Computed values

[PET-OMAD-S (machine-learned potential)] BC8 Ge: average volume per atom = 20.9 Å^3/atom [expt.: Ge (Fd-3m): volume 22.64 Å³/atom (298 K, diffraction)]
[DFT-PBEsol] TiS (space group P-6m2): Fermi velocity averaged over the Fermi surface = 2.178 10⁵ m/s
[DFT-PBEsol] InGaAlSb3 (space group Cc, no. 9): enthalpy of formation = -0.10 eV atom⁻¹
[SevenNet-l3i5 (machine-learned potential)] RbV2O5 (space group Pmmn, no. 59): lowest ω_opt(Γ) (< 0 if imaginary) = -404.5 cm-1